Calculated properties

Ba2CoLiN (P4/mmm) was studied in HSE, where its energy of formation equals -0.02 eV per atom. Within GGA-PBEsol, Ag2GeHgSe3Te (Cm) is found to have an energy of formation of -0.15 eV per atom. Zr2Ti4GeAs2 (Amm2) was studied in r²SCAN, where its density of states within about 0.2 eV of the Fermi level equals 0.435 states/eV per atom. AgAuIn2Te4 (I-42m) was studied in TASK (remark: doubtful: the gap is so narrow that the bands may be inverted), where its hole mass (harmonic mean over directions) equals 0.095 m_e. Within SevenNet-l3i5 (machine-learned potential), As4B3Bi2Ga3 (P3m1) is found to have an elastic constant C44 of 17.54 GPa, a Poisson's ratio (Hill average) of 0.343, a longitudinal speed of sound in a polycrystal of 3.943 km/s, a transverse speed of sound in a polycrystal of 1.930 km/s and an elastic Debye temperature of 235.2 K. F6Li2Nb (P-31m) was studied in r2SCAN+D3(BJ), where its calculated band gap equals 0.00 eV. Within MACE-MPA-0+D3(BJ) (machine-learned potential), MgO6Sn5 (P4mm) is found to have an energy of formation of -1.64 eV per atom. Within GGA-PBEsol, LaPtSn (F-43m) is found to have a volume of 26.1 Å³ per atom. As measured, LaPtSn (Pnma) has a volume of 23.63 Å³/atom (diffraction). Al2In (P-3m1) ((0001)-plane biaxial strain: -3%, cell clamped out of plane) was studied in PET-MAD-S 1.6 (machine-learned potential) (remark: without LO-TO splitting), where its top optical phonon equals 314 cm⁻¹. Within optB88-vdW, half-Heusler BiNiY (F-43m) (remark: without LO-TO splitting) is found to have a top optical phonon of 181 cm⁻¹. Ga2Ir2Mg (P4/mbm) was studied in DFT-LDA, where its density of states within about 0.2 eV of the Fermi level equals 0.243 states/eV per atom. CdPSSc (R3m) was studied in r²SCAN, where its hole mass (harmonic mean over directions) equals 1.790 m_e, its shear modulus (Hill average) equals 14.16 GPa, its Young's modulus (Hill average) equals 39.53 GPa, its elastic constant C11 equals 83.52 GPa and its elastic constant C12 equals 51.41 GPa. Al6MoNb (P4/mmm) (under uniaxial strain of -3% in the [001] direction) was studied in optB88-vdW, where its density of states within about 0.2 eV of the Fermi level equals 0.517 states/eV per atom, its energy relative to the unstrained cell equals 9.967 meV/atom and its uniaxial stress, positive in tension equals -7.007 GPa. O6Sr2UZn (Fm-3m) was studied in PBEsol+U, where its Poisson's ratio (Hill average) equals 0.335, its longitudinal speed of sound in a polycrystal equals 5.293 km/s, its transverse speed of sound in a polycrystal equals 2.636 km/s and its elastic Debye temperature equals 365.9 K. Within MACE-MPA-0 (machine-learned potential), Al5LaSr4 (P4/mmm) is found to have a bulk modulus of 32 GPa. Within rMGGAC, BiGeNaTe3 (P3m1) (under uniaxial strain of +1% in the [0001] direction) is found to have a calculated band gap of 1.59 eV. defect chalcopyrite manganese selenogallate (under uniaxial strain of +0.5% in the [001] direction) was studied in WC, where its largest spin moment on one atom equals 4.191 μB. Experiment gives unstrained MnGa2Se4 (I-4) an ordered moment of 4.8 μB (for Mn, neutron powder diffraction at 4.2 and 3 K). Within sX-LDA, SnC6Si (Amm2) (-2% uniaxial strain along [010]) is found to have a calculated band gap of 0.00 eV. C2CdSiTi4 (P-6m2) was studied in DFT-LDA, where its density of states within about 0.2 eV of the Fermi level equals 0.455 states/eV per atom. In2Sn2Te5 (P3m1) (P3m1 ordered phase, 21% dissimilar pairs) was studied in rev-vdW-DF2, where its energy of formation equals -0.27 eV per atom. Within SevenNet-0 (machine-learned potential), TaMoIr2Co4 (Amm2) is found to have a bulk modulus of 227 GPa. Cu3Se2Te2V (I-4m2) was studied in GGA-PBEsol, where its hole mass (harmonic mean over directions) equals 0.448 m_e and its energy relative to the Cmm2 order equals 4.192 meV/atom. Within HSE, BaFeLaO6Sn (Pc) (FM ordering) is found to have a calculated band gap of 3.11 eV. Within HSE, K6OSe2 (P-3m1) is found to have a calculated smallest direct gap of 2.706 eV and a median energy of the optical transitions of 6.646 eV.